DFT results

ordered Cd0.5Hg0.5S0.75Se0.25 (11-20) surface (space group P3m1), d_slab = 8.5 Å by DFT-PBE -> calculated bandgap energy 1.24 eV
ordered Mg0.75Zn0.25O (0 1 0) surface (space group C2/m), d_slab = 7.6 Å by DFT-HSE06 -> calculated bandgap energy 2.74 eV
niobium diphosphide (NbP2) (space group C2/m) by DFT-PBEsol -> calculated bandgap energy 0.00 eV
α-tin(II) sulfide (0 1 0) surface, d_slab = 6.0 Å by HSE06@PBE -> calculated bandgap energy 1.38 eV [observed: bulk SnS (orthorhombic layered, Pnma): band gap = 1.15 eV (80 K, optical absorption)]
FeNi3, (111) slab, t ≈ 8 Å, outermost Ni atoms replaced with Pd by DFT-PBE -> calculated bandgap energy 0.00 eV
palladium ditelluride (PdTe2) (space group Pa-3) by HSEsol (remark: doubtful: the step to a band edge, which was taken from another method's bands, may not hold here) -> calculated bandgap energy 0.00 eV [observed: PdTe2 (P-3m1): band gap = 0 eV (a metal, no gap)]
2H-silicon carbide (10-10) surface (space group P63mc), 16.0 Å slab, dangling bonds saturated with H by HSE06@PBE -> calculated bandgap energy 3.50 eV [observed: bulk SiC (2H, P63mc): band gap = 3.2 eV]
manganese(II) selenide (MnSe) (space group Fm-3m), (0 0 1) surface, d_slab = 10.2 Å by DFT (LDA) -> calculated bandgap energy 0.00 eV [observed: bulk MnSe (NaCl type, Fm-3m): band gap = 2.5 eV]
lithium aluminum disulfide (LiAlS2) (space group P3m1), (11-20) surface, d_slab = 9.4 Å by DFT-PBEsol -> calculated bandgap energy 2.25 eV
lead monoxide (PbO) (space group Pmn21) by LDA (VWN) -> calculated bandgap energy 1.64 eV [observed: PbO (α, P4/nmm): band gap = 1.96 eV (direct)]
Ni2AsBi (space group P-6m2) by DFT-PBE -> calculated bandgap energy 0.00 eV
GaMn2Si (space group Pmn21) by DFT-PBE -> calculated bandgap energy 0.00 eV
Al2NP (space group P3m1), (11-20) surface, 5.2 Å film by DFT-HSE06 -> calculated bandgap energy 2.31 eV
SnHgSe2 (space group Cm), sheet, 4 layers by HSE06@PBE -> calculated bandgap energy 1.05 eV
Zr2HfCN2 (0 1 0) surface (space group Immm), d_slab = 6.9 Å by DFT-PBE -> calculated bandgap energy 0.00 eV
Hg3O2Cl2 (0 0 1) surface (space group P21/c), d_slab = 9.6 Å by HSE06@PBE (remark: doubtful: the cells may differ in a second way, such as a distortion that only some of them made, so their differences needn't come from the stated change) -> calculated bandgap energy 3.17 eV
Al3Sb2As (11-20) surface (space group P3m1), d_slab = 4.3 Å by SCAN -> calculated bandgap energy 1.80 eV
L12 Au3Pt (1 1 1) surface, d_slab = 9.3 Å by DFT-r2SCAN -> calculated bandgap energy 0.00 eV
PbSiGe2 (11-20) surface (space group P3m1), d_slab = 8.3 Å by DFT (LDA) -> calculated bandgap energy 0.33 eV
NiPd2RuGe2 (0 0 1) surface (space group P-4m2), d_slab = 13.0 Å by DFT-PBE -> calculated bandgap energy 0.00 eV
In3GaS4, sheet by DFT (LDA) -> calculated bandgap energy 1.83 eV
ordered Mg0.5Zn0.5O, (001) slab, t ≈ 11 Å, outermost Zn atoms replaced with Mn by DFT-PBE -> calculated bandgap energy 0.00 eV
Nb2BiTaLi4O12 (space group R3) by DFT-HSE06 -> calculated bandgap energy 3.40 eV
Bi2ZnTe4 (space group R-3m), 2D form, 1-layer by PW91 -> calculated bandgap energy 0.57 eV